* CsH₄AlO₂F₄ (C2/c): HSE06 hybrid DFT calculated largest eigenvalue gap in the neighborhood of the Fermi level 8.567 eV, calculated highest occupied to lowest unoccupied eigenvalue gap 8.567 eV
* ordered Sc₀.₁₂₅Ga₀.₁₂₅Al₀.₇₅N (Pm): revPBE0 calculated largest eigenvalue gap in the neighborhood of the Fermi level 5.775 eV, calculated highest occupied to lowest unoccupied eigenvalue gap 5.775 eV
* SrRhO6At (P312), neutral H interstitial, 27-atom cell: BEEF-vdW calculated largest eigenvalue gap in the neighborhood of the Fermi level 0.501 eV, calculated highest occupied to lowest unoccupied eigenvalue gap 0.145 eV
* alpha-quartz SiO2 (P3221), Ge substituting for O, 1 in 18: revPBE0 (remark: doubtful) calculated largest eigenvalue gap in the neighborhood of the Fermi level 2.905 eV [experiment: undoped SiO2 (quartz, P3121): band gap 9.0 eV (approximate)]
* Fr2ZnTe2 (C2/c), I substituting for Te, 1 in 12: N12 calculated largest eigenvalue gap in the neighborhood of the Fermi level 1.572 eV, calculated highest occupied to lowest unoccupied eigenvalue gap 0.000 eV
* In₅Al₂Sb₇ (P1), neutral antimony-on-indium antisite defect (Sb_In) (site 2 of 3), 42 atoms per supercell: PBE0 (remark: doubtful) calculated largest eigenvalue gap in the neighborhood of the Fermi level 1.042 eV
* TlInTiF₆ (Cm), chlorine on the fluorine site (Cl_F) (site 3 of 4), substituted fraction x = 1/24: DFT (PBEsol) calculated largest eigenvalue gap in the neighborhood of the Fermi level 2.306 eV, calculated highest occupied to lowest unoccupied eigenvalue gap 2.306 eV
* Na₈SbSe₇ (Cm), middle pair: HSE06 hybrid DFT calculated largest eigenvalue gap in the neighborhood of the Fermi level 0.489 eV, calculated highest occupied to lowest unoccupied eigenvalue gap 0.489 eV
* GaAl3PAs3 (Amm2): HLE17 calculated largest eigenvalue gap in the neighborhood of the Fermi level 1.715 eV, calculated highest occupied to lowest unoccupied eigenvalue gap 1.715 eV
* ordered Hg₀.₆Zn₀.₄Te (Cm), neutral tellurium monovacancy (V_Te) (site 1 of 5), 30 atoms per supercell: r2SCAN0 calculated largest eigenvalue gap in the neighborhood of the Fermi level 1.515 eV, calculated highest occupied to lowest unoccupied eigenvalue gap 1.515 eV
* Mg₃HfTi₂N₆ (C2/m): DSH calculated largest eigenvalue gap in the neighborhood of the Fermi level 1.765 eV, calculated highest occupied to lowest unoccupied eigenvalue gap 1.765 eV
* MnCl₄ (P2/c), neutral chlorine self-interstitial (Clᵢ), 30 atoms per supercell: mBEEF calculated largest eigenvalue gap in the neighborhood of the Fermi level 0.613 eV, calculated highest occupied to lowest unoccupied eigenvalue gap 0.613 eV
* SnS₂ (I4₁/amd): r2SCAN+SOC calculated largest eigenvalue gap in the neighborhood of the Fermi level 1.535 eV, calculated highest occupied to lowest unoccupied eigenvalue gap 1.535 eV [experiment: SnS2 (CdI2 type, berndtite, P-3m1): band gap 2.2 eV]
* ordered GeS₀.₅Se₀.₅, neutral selenium monovacancy (V_Se) in a sheet, 32 atoms per supercell: HSE12s calculated largest eigenvalue gap in the neighborhood of the Fermi level 1.114 eV, calculated highest occupied to lowest unoccupied eigenvalue gap 1.114 eV
* zircon-type ScVO₄: HSE06 hybrid DFT calculated largest eigenvalue gap in the neighborhood of the Fermi level 4.163 eV, calculated highest occupied to lowest unoccupied eigenvalue gap 4.163 eV [experiment: optical gap 3.49 eV (77 K, lowest band of the luminescence excitation spectrum)]
* InGa₄AlN₆ (R3), neutral indium-on-gallium antisite defect (In_Ga) (site 1 of 2), 24 atoms per supercell: HSEsol calculated largest eigenvalue gap in the neighborhood of the Fermi level 2.827 eV, calculated highest occupied to lowest unoccupied eigenvalue gap 2.827 eV